Relaxed structures from a DFT study of Au on Ga's site in GaP (F-43m)

They can include metastable forms and reference structures, such as a clean host or a free molecule. Learned potentials proposed many of the starting structures, and made any amorphous part.

A periodic cell (AuGa26P27, charge -1, net moment 1 μB), relaxed in HSE06:
54
Lattice="-8.178 0 8.178 0 8.178 8.178 -8.178 8.178 0" pbc="T T T"
P -4.086 4.091 4.087
P -6.803 6.81 4.07
P -9.525 9.538 4.073
Ga -8.167 8.171 5.437
Ga -10.909 10.885 5.441
Ga -5.455 5.456 5.458
Ga -8.167 13.622 5.455
P -6.81 4.072 6.814
P -9.536 6.818 6.814
P -4.066 6.811 6.807
P -12.281 9.539 6.824
P -6.806 9.536 6.81
P -9.546 12.249 6.803
Au -8.174 0.068 8.173
Ga -8.172 5.444 8.173
Ga -10.915 8.172 8.181
Ga -5.434 8.171 8.169
Ga -13.636 10.905 8.219
Ga -8.173 10.903 8.175
Ga -10.887 13.626 8.183
Ga -5.458 13.625 8.166
P -9.532 4.074 9.534
P -12.281 6.809 9.545
P -6.811 6.817 9.538
P -9.539 9.536 9.541
P -4.066 9.537 9.527
P -12.257 12.275 9.54
P -6.801 12.251 9.547
P -9.508 14.937 9.52
P -14.957 9.564 9.579
Ga -10.893 5.453 10.891
Ga -13.635 8.217 10.894
Ga -8.179 8.172 10.914
Ga -16.312 10.909 10.895
Ga -10.908 10.905 10.911
Ga -5.439 10.885 10.905
Ga -13.62 13.634 10.905
Ga -8.181 13.623 10.895
Ga -10.858 16.346 10.863
P -9.542 6.808 12.277
P -12.261 9.532 12.266
P -6.819 9.54 12.279
P -14.984 12.275 12.267
P -9.538 12.273 12.262
P -12.26 15.011 12.265
Ga -10.889 8.216 13.634
Ga -13.615 10.906 13.618
Ga -8.214 10.906 13.635
Ga -10.903 13.631 13.624
Ga -13.666 16.346 13.665
P -9.569 9.565 14.951
P -12.264 12.274 14.99
P -15.014 14.936 15.009
Ga -10.888 10.905 16.311

A periodic cell (AuGa26P27, charge -2), relaxed in HSE06:
54
Lattice="-8.178 0 8.178 0 8.178 8.178 -8.178 8.178 0" pbc="T T T"
P -4.087 4.09 4.088
P -6.818 6.813 4.075
P -9.545 9.543 4.073
Ga -8.18 8.181 5.437
Ga -5.458 5.462 5.458
Ga -10.897 10.903 5.46
P -6.811 4.071 6.814
P -9.54 6.809 6.814
P -4.073 6.811 6.82
P -12.283 9.542 6.812
P -6.811 9.543 6.813
P -9.54 12.285 6.816
Au -8.183 0.058 8.172
Ga -8.179 5.432 8.18
Ga -10.917 8.179 8.176
Ga -5.435 8.181 8.18
Ga -13.645 10.889 8.227
Ga -8.178 10.919 8.178
Ga -10.879 13.654 8.227
P -9.545 4.067 9.546
P -12.282 6.814 9.538
P -6.812 6.81 9.542
P -9.544 9.542 9.546
P -4.07 9.543 9.547
P -12.264 12.267 9.532
P -6.815 12.285 9.54
P -9.541 14.99 9.547
P -14.971 9.555 9.564
Ga -10.896 5.465 10.896
Ga -13.65 8.219 10.885
Ga -8.176 8.179 10.919
Ga -16.307 10.887 10.89
Ga -10.918 10.912 10.922
Ga -5.46 10.902 10.896
Ga -13.623 13.613 10.911
Ga -8.224 13.654 10.879
Ga -10.887 16.306 10.889
P -9.537 6.813 12.284
P -12.266 9.519 12.267
P -6.81 9.541 12.284
P -15.002 12.267 12.271
P -9.526 12.267 12.266
P -12.266 14.99 12.268
Ga -10.885 8.22 13.65
Ga -13.613 10.91 13.615
Ga -8.224 10.887 13.645
Ga -10.91 13.611 13.623
Ga -13.646 16.307 13.646
Ga -16.308 13.654 13.654
P -9.563 9.559 14.968
P -12.269 12.267 15.005
P -14.989 14.99 14.99
Ga -10.889 10.888 16.307
Ga -13.654 13.655 16.308

A periodic cell (AuGa26P27, charge +2), relaxed in DD-RSH-CAM:
54
Lattice="-8.178 0 8.178 0 8.178 8.178 -8.178 8.178 0" pbc="T T T"
Ga -2.766 0.082 2.745
Ga -2.718 5.391 2.705
Ga -8.161 5.489 2.727
Ga -8.19 10.867 2.727
Ga -5.367 8.105 2.812
P -4.099 4.062 4.08
P -6.813 6.791 4.127
P -9.539 9.531 4.117
Ga -5.434 0.081 5.413
Ga -2.818 8.117 5.36
Ga -2.723 2.751 5.455
Ga -5.475 5.39 5.461
Ga -10.903 5.454 5.456
Ga -8.18 8.165 5.472
Ga -5.476 10.904 5.462
P -6.848 4.021 6.822
P -9.538 6.789 6.818
P -4.142 6.796 6.797
P -12.24 9.53 6.818
P -6.833 9.542 6.817
P -9.538 12.285 6.817
Ga -2.74 5.492 8.133
Au -8.187 0.152 8.173
Ga -8.187 5.421 8.17
Ga -13.634 5.491 8.201
Ga -10.885 8.164 8.176
Ga -5.488 8.167 8.165
Ga -13.633 10.865 8.161
Ga -8.185 10.917 8.172
Ga -2.744 10.867 8.164
P -9.532 4.022 9.513
P -12.229 6.791 9.543
P -6.838 6.793 9.52
P -9.541 9.542 9.523
P -4.132 9.534 9.519
P -12.273 12.259 9.539
P -6.834 12.289 9.523
P -9.569 15.027 9.561
P -14.884 9.414 9.657
Ga -5.476 5.456 10.88
Ga -8.193 8.167 10.87
Ga -10.895 10.904 10.882
Ga -5.477 10.926 10.882
P -9.559 6.795 12.218
P -6.839 9.534 12.227
P -9.555 12.269 12.25
P -12.275 9.576 12.26
P -14.996 12.261 12.263
P -12.277 14.968 12.257
Ga -8.217 5.49 13.615
Ga -8.201 10.87 13.608
P -9.659 9.428 14.869
P -12.283 12.264 14.982
P -14.977 15.028 14.965

A periodic cell (AuGa26P27, net moment 2 μB), relaxed in DD-RSH-CAM:
54
Lattice="-8.178 0 8.178 0 8.178 8.178 -8.178 8.178 0" pbc="T T T"
Ga -2.725 0.033 2.727
Ga -2.71 5.424 2.713
Ga -8.17 5.472 2.726
Ga -5.408 8.158 2.771
P -4.088 4.084 4.089
P -6.804 6.804 4.107
P -9.53 9.545 4.1
Ga -2.764 8.166 5.412
Ga -5.453 0.034 5.451
Ga -2.723 2.733 5.456
Ga -5.463 5.424 5.469
Ga -10.901 5.45 5.455
Ga -8.173 8.172 5.459
P -6.826 4.049 6.823
P -9.536 6.807 6.821
P -4.102 6.808 6.808
P -12.258 9.544 6.825
P -6.816 9.546 6.819
P -9.539 12.277 6.816
Au -8.185 0.151 8.173
Ga -8.178 5.43 8.178
Ga -13.634 5.473 8.188
Ga -2.717 5.479 8.167
Ga -10.898 8.172 8.184
Ga -5.456 8.174 8.176
Ga -13.633 10.884 8.198
Ga -8.175 10.916 8.18
P -9.532 4.049 9.53
P -6.821 6.806 9.535
P -9.537 9.546 9.539
P -4.092 9.545 9.529
P -12.258 12.276 9.537
P -6.813 12.278 9.544
P -12.25 6.804 9.551
P -14.906 9.504 9.633
P -9.543 14.995 9.56
Ga -5.455 5.452 10.9
Ga -8.18 8.174 10.899
Ga -16.334 10.886 10.904
Ga -10.901 10.91 10.903
Ga -5.454 10.907 10.9
P -9.548 6.808 12.252
P -6.826 9.547 12.261
P -12.267 9.556 12.267
P -14.995 12.277 12.276
P -9.539 12.279 12.256
P -12.267 14.994 12.267
Ga -8.187 5.478 13.636
Ga -13.631 10.91 13.633
Ga -8.212 10.89 13.626
P -9.628 9.521 14.9
P -12.277 12.279 14.996
P -14.978 14.996 14.988
Ga -10.904 10.888 16.323

A periodic cell (AuGa26P27, charge -1, net moment 1 μB), relaxed in DD-RSH-CAM:
54
Lattice="-8.178 0 8.178 0 8.178 8.178 -8.178 8.178 0" pbc="T T T"
P -4.086 4.091 4.087
P -6.802 6.811 4.071
P -9.524 9.54 4.072
Ga -8.167 8.171 5.437
Ga -10.909 10.884 5.441
Ga -5.455 5.456 5.458
Ga -8.17 13.621 5.454
P -6.81 4.072 6.813
P -9.536 6.818 6.815
P -4.067 6.811 6.806
P -12.281 9.54 6.824
P -6.806 9.537 6.81
P -9.547 12.247 6.802
Au -8.174 0.064 8.173
Ga -8.172 5.443 8.173
Ga -10.915 8.171 8.181
Ga -5.434 8.171 8.169
Ga -13.637 10.905 8.219
Ga -8.173 10.902 8.175
Ga -10.888 13.626 8.181
Ga -5.457 13.624 8.168
P -9.532 4.074 9.535
P -12.28 6.81 9.546
P -6.811 6.817 9.538
P -9.54 9.536 9.541
P -4.065 9.538 9.526
P -12.257 12.276 9.54
P -6.8 12.25 9.548
P -9.512 14.933 9.523
P -14.957 9.565 9.58
Ga -10.893 5.452 10.891
Ga -13.635 8.217 10.893
Ga -8.179 8.172 10.914
Ga -16.311 10.909 10.894
Ga -10.909 10.905 10.912
Ga -5.438 10.884 10.906
Ga -13.619 13.634 10.905
Ga -8.179 13.622 10.896
Ga -10.858 16.348 10.862
P -9.543 6.809 12.277
P -12.261 9.531 12.266
P -6.82 9.541 12.279
P -14.984 12.276 12.267
P -9.538 12.274 12.262
P -12.26 15.014 12.265
Ga -10.888 8.216 13.634
Ga -13.615 10.905 13.618
Ga -8.214 10.906 13.635
Ga -10.903 13.632 13.624
Ga -13.666 16.348 13.665
P -9.569 9.566 14.95
P -12.264 12.275 14.99
P -15.01 14.932 15.005
Ga -10.886 10.905 16.31

A periodic cell (AuGa26P27, charge -2), relaxed in DD-RSH-CAM:
54
Lattice="-8.178 0 8.178 0 8.178 8.178 -8.178 8.178 0" pbc="T T T"
P -4.087 4.091 4.088
P -6.818 6.812 4.075
P -9.547 9.544 4.073
Ga -8.18 8.181 5.437
Ga -5.459 5.462 5.458
Ga -10.897 10.903 5.46
P -6.81 4.071 6.813
P -9.54 6.809 6.814
P -4.073 6.811 6.82
P -12.283 9.543 6.811
P -6.811 9.543 6.813
P -9.54 12.286 6.816
Au -8.183 0.063 8.171
Ga -8.179 5.431 8.18
Ga -10.918 8.179 8.176
Ga -5.435 8.181 8.18
Ga -13.644 10.888 8.226
Ga -8.178 10.919 8.178
Ga -10.879 13.653 8.227
P -9.545 4.068 9.547
P -12.282 6.814 9.538
P -6.812 6.811 9.542
P -9.544 9.543 9.546
P -4.07 9.543 9.548
P -12.264 12.267 9.531
P -6.815 12.286 9.54
P -9.542 14.989 9.548
P -14.967 9.558 9.568
Ga -10.896 5.464 10.896
Ga -13.649 8.218 10.886
Ga -8.176 8.178 10.919
Ga -16.308 10.887 10.891
Ga -10.918 10.911 10.922
Ga -5.46 10.903 10.896
Ga -13.623 13.613 10.911
Ga -8.224 13.654 10.88
Ga -10.887 16.306 10.889
P -9.537 6.812 12.284
P -12.266 9.518 12.267
P -6.809 9.541 12.284
P -15.003 12.267 12.27
P -9.525 12.267 12.266
P -12.266 14.991 12.268
Ga -10.886 8.218 13.649
Ga -13.613 10.91 13.615
Ga -8.223 10.887 13.645
Ga -10.91 13.61 13.623
Ga -13.646 16.307 13.646
Ga -16.308 13.653 13.654
P -9.567 9.562 14.964
P -12.269 12.267 15.006
P -14.988 14.989 14.989
Ga -10.89 10.887 16.308
Ga -13.654 13.654 16.308

A periodic cell (AuGa26P27, charge +1, net moment 3 μB), relaxed in HSE06:
54
Lattice="-8.178 0 8.178 0 8.178 8.178 -8.178 8.178 0" pbc="T T T"
Ga -2.736 2.737 0.038
Ga -5.432 5.44 0.027
Au -8.165 8.156 0.013
Ga -2.739 0.029 2.742
Ga -5.45 2.739 2.729
Ga -0.027 2.738 2.733
Ga -8.156 5.439 2.747
Ga -2.731 5.457 2.726
Ga -5.437 8.172 2.742
P -4.091 4.102 4.089
P -6.813 6.82 4.089
P -9.54 9.543 4.098
Ga -5.436 0.029 5.44
Ga -8.145 2.737 5.442
Ga -2.731 2.741 5.447
Ga -0.021 5.444 5.435
Ga -5.454 5.458 5.449
Ga -2.733 8.171 5.445
Ga -10.891 5.454 5.465
Ga -8.172 8.179 5.456
Ga -5.454 10.898 5.455
P -6.817 4.098 6.819
P -9.536 6.822 6.82
P -4.092 6.819 6.815
P -12.257 9.543 6.815
P -6.815 9.543 6.821
P -9.54 12.269 6.816
Ga -5.446 2.739 8.148
Ga -2.744 5.445 8.154
Ga -8.174 5.463 8.183
Ga -10.9 8.18 8.184
Ga -5.456 8.177 8.179
Ga -8.177 10.908 8.18
P -9.537 4.098 9.541
P -12.267 6.821 9.544
P -6.812 6.818 9.544
P -9.536 9.543 9.541
P -4.097 9.537 9.546
P -12.271 12.257 9.549
P -6.816 12.269 9.542
P -14.962 9.569 9.572
P -9.58 14.946 9.588
Ga -5.46 5.454 10.897
Ga -8.178 8.177 10.901
Ga -10.901 10.899 10.903
P -9.542 6.818 12.266
P -12.263 9.55 12.271
P -6.81 9.537 12.26
P -14.985 12.257 12.263
P -9.55 12.258 12.275
P -12.264 14.975 12.27
P -9.558 9.568 14.976
P -12.26 12.258 14.984
P -14.946 14.946 14.954

A periodic cell (AuGa26P27, charge +1, net moment 1 μB), relaxed in HSE06:
54
Lattice="-8.178 0 8.178 0 8.178 8.178 -8.178 8.178 0" pbc="T T T"
Ga -5.444 5.46 0.033
Ga -2.715 0.059 2.722
Ga -5.447 2.724 2.728
Ga -2.72 5.428 2.726
Ga -8.147 5.455 2.744
Ga -8.174 10.905 2.733
Ga -5.412 8.164 2.77
P -4.084 4.066 4.094
P -6.8 6.805 4.113
P -9.524 9.537 4.104
Ga -0.027 5.464 5.447
Ga -2.76 8.176 5.415
Ga -5.462 0.06 5.459
Ga -5.448 5.428 5.462
Ga -10.898 5.471 5.46
Ga -8.168 8.173 5.465
Ga -10.901 10.906 5.457
P -6.824 4.065 6.823
P -9.533 6.813 6.825
P -4.098 6.811 6.811
P -12.257 9.536 6.831
P -6.809 9.543 6.818
P -9.536 12.259 6.82
Au -8.195 0.099 8.166
Ga -8.176 5.446 8.18
Ga -2.723 5.467 8.152
Ga -10.896 8.173 8.188
Ga -5.456 8.175 8.176
Ga -13.631 10.902 8.18
Ga -8.174 10.902 8.183
P -9.532 4.064 9.533
P -6.82 6.813 9.534
P -9.541 9.543 9.545
P -4.089 9.539 9.527
P -6.81 12.257 9.547
P -12.249 6.806 9.555
P -14.927 9.496 9.618
P -12.268 12.275 9.551
P -9.521 14.961 9.558
Ga -5.459 5.47 10.897
Ga -8.181 8.175 10.896
Ga -10.902 10.911 10.903
P -9.547 6.81 12.253
P -6.83 9.541 12.261
P -12.269 9.557 12.266
P -14.982 12.277 12.269
P -9.553 12.283 12.262
P -12.268 14.994 12.268
Ga -13.631 10.911 13.633
Ga -8.199 10.916 13.619
P -9.61 9.526 14.912
P -12.272 12.282 14.984
P -14.988 14.963 15.004
Ga -10.909 10.911 16.338

A periodic cell (AuGa26P27, charge +1, net moment 3 μB), relaxed in DD-RSH-CAM:
54
Lattice="-8.178 0 8.178 0 8.178 8.178 -8.178 8.178 0" pbc="T T T"
Ga -2.735 2.736 0.039
Ga -5.432 5.44 0.027
Au -8.165 8.157 0.013
Ga -2.739 0.031 2.742
Ga -5.451 2.739 2.727
Ga -0.029 2.737 2.733
Ga -8.156 5.439 2.748
Ga -2.732 5.457 2.726
Ga -5.437 8.173 2.742
P -4.092 4.1 4.088
P -6.813 6.821 4.089
P -9.54 9.542 4.101
Ga -5.436 0.031 5.439
Ga -8.143 2.735 5.443
Ga -2.73 2.74 5.448
Ga -0.022 5.444 5.434
Ga -5.453 5.457 5.447
Ga -2.733 8.171 5.445
Ga -10.891 5.454 5.465
Ga -8.171 8.178 5.457
Ga -5.453 10.898 5.455
P -6.816 4.099 6.819
P -9.536 6.822 6.821
P -4.092 6.82 6.814
P -12.255 9.543 6.816
P -6.816 9.543 6.821
P -9.539 12.269 6.816
Ga -5.446 2.738 8.148
Ga -2.744 5.445 8.154
Ga -8.175 5.461 8.182
Ga -10.9 8.178 8.185
Ga -5.457 8.176 8.178
Ga -8.177 10.908 8.18
P -9.537 4.099 9.542
P -12.267 6.822 9.545
P -6.814 6.818 9.543
P -9.536 9.543 9.541
P -4.099 9.538 9.545
P -6.816 12.27 9.542
P -14.962 9.572 9.573
P -12.271 12.258 9.55
P -9.583 14.945 9.591
Ga -5.46 5.455 10.897
Ga -8.179 8.176 10.9
Ga -10.9 10.898 10.904
P -9.542 6.818 12.265
P -6.811 9.538 12.258
P -12.263 9.55 12.271
P -14.985 12.257 12.263
P -9.549 12.257 12.276
P -12.263 14.975 12.271
P -9.558 9.568 14.976
P -12.259 12.258 14.985
P -14.944 14.944 14.951

A periodic cell (AuGa26P27, charge +1, net moment 1 μB), relaxed in DD-RSH-CAM with forces of up to 0.10 eV/Å left:
54
Lattice="-8.178 0 8.178 0 8.178 8.178 -8.178 8.178 0" pbc="T T T"
Ga -5.441 5.453 0.034
Ga -2.711 0.054 2.718
Ga -5.438 2.723 2.736
Ga -8.145 5.449 2.748
Ga -5.417 8.176 2.767
P -4.088 4.091 4.091
P -6.798 6.807 4.107
P -9.526 9.539 4.104
Ga -2.736 2.73 5.446
Ga -0.029 5.462 5.447
Ga -5.466 0.055 5.462
Ga -5.456 5.436 5.471
Ga -10.895 5.466 5.463
Ga -8.166 8.174 5.459
Ga -5.452 10.907 5.459
P -6.835 4.066 6.829
P -9.537 6.822 6.82
P -4.092 6.816 6.808
P -12.258 9.535 6.831
P -6.815 9.544 6.818
P -9.544 12.252 6.812
Ga -2.723 5.465 8.149
Au -8.195 0.076 8.166
Ga -5.458 2.722 8.18
Ga -8.177 5.462 8.179
Ga -10.899 8.174 8.191
Ga -5.456 8.176 8.17
Ga -8.175 10.908 8.182
P -9.525 4.066 9.524
P -6.816 6.822 9.54
P -9.539 9.544 9.541
P -4.09 9.536 9.525
P -12.256 6.809 9.556
P -14.93 9.501 9.616
P -12.266 12.271 9.55
P -6.804 12.251 9.553
P -9.52 14.947 9.562
Ga -10.891 5.436 10.895
Ga -5.46 5.466 10.896
Ga -8.186 8.177 10.9
Ga -16.351 10.904 10.906
Ga -10.899 10.907 10.904
P -9.551 6.813 12.258
P -6.83 9.541 12.26
P -12.267 9.559 12.268
P -14.982 12.273 12.272
P -9.551 12.278 12.264
P -12.267 14.991 12.268
Ga -10.928 8.191 13.602
Ga -8.202 10.91 13.625
P -9.603 9.53 14.917
P -12.268 12.276 14.986
P -14.984 14.949 15.005
Ga -10.901 10.905 16.336
